DFT results

Task: estimate the DFT (r2SCAN) result for monoclinic C2 Ge3 Si3 (space group Pm, No. 6).
Answer: V/N 16.2 A^3/atom

Task: estimate the r2SCAN+SOC result for La2PdCu3Sn4 (space group C222).
Answer: density of states within about 0.4 eV of the Fermi energy 0.421 states/eV per atom

Q: What does rev-vdW-DF2 give for a neutral calcium vacancy (4-fold site) in rhombohedral Ca3 Pd2 (space group R-3, No. 148) (30-atom supercell)?
A: The density of states within about 0.4 eV of the Fermi energy is 0.442 states/eV per atom.

Task: estimate the r2SCAN+SOC result for the (11-20) surface plane of rhombohedral C4 Hf2 Ta1 V1 (space group R-3m, No. 166) (4.7-Å-thick slab) (remark: doubtful: it includes the strain energy of another functional's geometry).
Answer: surface formation energy 3.63 J/m2

Task: estimate the DFT (PBEsol) result for tetragonal Ge2 Nb1 Sc2 Ti1 (space group P-4m2, No. 115).
Answer: density of states within about 0.4 eV of the Fermi energy 0.777 states/eV per atom

Task: estimate the BEEF-vdW result for a neutral Ca interstitial in CaZn4Si3 (space group P4/mmm) (32-atom cell, from the pure elements) (remark: doubtful: it includes the strain energy of another functional's geometry).
Answer: formation enthalpy 1.33 eV

Task: estimate the DFT (PBEsol) result for the (010) surface of Nb3Pd (space group Cmmm) (4.4 Å film).
Answer: workfunction 4.38 eV

Q: What does BEEF-vdW give for the (11-20) surface of Sc2BiTe (space group R-3m) (4.2 Å film)?
A: The computed band gap is 0.00 eV.

Q: What does DFT (r2SCAN) give for the (11-20) surface plane of rhombohedral Ca4 La1 (space group R-3m, No. 166) (5.7-Å-thick slab)?
A: The density of states within about 0.2 eV of the Fermi energy is 1.385 states/eV per atom.

Task: estimate the DFT (PBEsol) result for the (010) surface plane of monoclinic Rh1 V4 (space group C2/m, No. 12) (4.1-Å-thick slab).
Answer: density of states within about 0.2 eV of the Fermi energy 1.241 states/eV per atom

Q: What does DFT (r2SCAN) give for a substitutional gallium impurity at the silicon site in tetragonal Ge1 Si1 Ti2 Zr2 (space group P4mm, No. 99) (substituted fraction x = 1/4)?
A: The cell length a is 3.822 Å, the c is 7.386 Å, the average distance from the impurity site to the 9 nearest atoms is 2.773 Å and the volume change per atom is 0.611 %.

Task: estimate the DFT (LDA) result for trigonal Cr1 Cs1 H6 Mg1 Rb1 (space group P3m1, No. 156).
Answer: magnetization M 0.20 μB/atom

Q: What does DFT (r2SCAN) give for a substitutional tantalum impurity at the titanium site (next to 1 Pd and 13 Ti) in tetragonal Pd1 Ti4 (space group I4/mmm, No. 139) (substituted fraction x = 1/20)?
A: The density of states within about 0.4 eV of the Fermi energy is 1.146 states/eV per atom.

Q: What does hybrid DFT (HSE06) give for the (001) surface plane of monoclinic K2 Na2 O4 Th1 (space group C2/m, No. 12) (7.1-Å-thick slab)?
A: The computed band gap is 2.52 eV.

Task: estimate the DFT (PBEsol) result for the (010) surface plane of monoclinic Au2 Pd1 Sn4 (space group C2/m, No. 12) (8.3-Å-thick slab).
Answer: density of states within about 0.2 eV of the Fermi energy 0.486 states/eV per atom

Task: estimate the r2SCAN+D3(BJ) result for a substitutional molybdenum impurity at the arsenic site in monoclinic As1 H4 Na1 O5 (space group P21/m, No. 11) (substituted fraction x = 1/4).
Answer: net magnetic moment of the simulation cell (spin only) 1 Bohr magnetons and largest local magnetic moment (spin contribution) 0.476 Bohr magnetons

Q: What does DFT (r2SCAN) give for monoclinic Al1 As4 Ga5 P2 (space group C2/m, No. 12)?
A: The K0 is 86 GPa.

Q: What does DFT (PBEsol) give for a neutral Ag vacancy in Pd3AgCu2 (space group P-3m1) (54-atom cell)?
A: The density of states within about 0.4 eV of the Fermi energy is 0.577 states/eV per atom.

Q: What does vdW-DF3-opt2 give for monoclinic Hf2 Se1 Te3 (space group Pm, No. 6) (remark: doubtful: it includes the strain energy of another functional's geometry)?
A: The formation energy per atom is -0.94 eV/atom.

Q: What does r2SCAN+rVV10 give for the (110) surface plane of tetragonal Al2 Ni2 Pt1 Ru1 (space group P4mm, No. 99) (9.9-Å-thick slab)?
A: The workfunction is 5.01 eV.

Task: estimate the PBEsol+D3(BJ) result for a substitutional gallium impurity at the boron site in tetragonal B1 Cu1 Hg2 Se4 (space group I-4, No. 82) (substituted fraction x = 1/5) (remark: doubtful: it includes the strain energy of another functional's geometry).
Answer: substitution energy E_sub -1.07 eV

Task: estimate the PBEsol+SOC result for the (111) surface plane of cubic dicesium uranium hexabromide (Cs2UBr6) (space group Fm-3m, No. 225) (19.1-Å-thick slab).
Answer: largest local magnetic moment (spin contribution) 1.644 Bohr magnetons and largest magnitude of the atomic orbital moment μL 3.055 Bohr magnetons

Task: estimate the MS0 result for Bi2SbTe (space group R-3m) (remark: doubtful: it includes the strain energy of another functional's geometry).
Answer: formation energy per atom -0.03 eV/atom

Q: What does DFT (r2SCAN) give for gupeiite (triiron silicide) (remark: doubtful)?
A: The V/N is 11.1 A^3/atom.
Measurements on Fe3Si (Fm-3m) find a volume of 11.34 Å³/atom (diffraction).

Q: What does PET-OMAD-S (machine-learned potential) give for trigonal Mg6 Pd2 Zn1 (space group P-3m1, No. 164)?
A: The lowest zone-centre optic mode frequency (negative when imaginary) is 47.53 cm^-1.

Task: estimate the MS1 result for a (10-11)-oriented film of magnesium diboride (MgB2) (~11 Å thick).
Answer: density of states within about 0.2 eV of the Fermi energy 0.254 states/eV per atom

Task: estimate the HSE12 result for a neutral zinc-on-rhodium antisite in monoclinic Cu2 Rh1 Zn5 (space group C2/m, No. 12) (32-atom supercell).
Answer: density of states within about 0.4 eV of the Fermi energy 0.221 states/eV per atom

Q: What does DFT (PBEsol) give for hexagonal Al1 Pt1 Zr1 (space group P-62m, No. 189)?
A: The density ρ is 9.958 g/cm^3, the mean nearest-neighbour distance is 2.666 Å, the cell length a is 6.815 Å, the c is 3.897 Å and the average nearest-neighbor distance around Al (CN = 4) is 2.595 Å.

Task: estimate the DFT (r2SCAN) result for a substitutional vanadium impurity at the silicon site in β-cristobalite silicon(IV) oxide (space group I-42d, No. 122) (substituted fraction x = 1/16).
Answer: net magnetic moment of the simulation cell (spin only) 1 Bohr magnetons and largest local magnetic moment (spin contribution) 0.804 Bohr magnetons

Q: What does DFT (PBEsol) give for KAg3ZrSe2S2 (space group Cmm2)?
A: The one-third of the trace of the high-frequency dielectric tensor is 5.604 and the mean long-wavelength refractive index is 2.367.

Task: estimate the DFT (r2SCAN) result for a neutral titanium-on-silicon antisite (site 8 of 8) in monoclinic Ni1 Si8 Ti5 Zr2 (space group Pm, No. 6) (32-site supercell, all Δμ = 0 relative to the elemental phases).
Answer: formation enthalpy 2.62 eV

Task: estimate the DFT (LDA) result for monoclinic Ge9 Sn7 (space group Cm, No. 8).
Answer: computed occupied-unoccupied gap 0.000 eV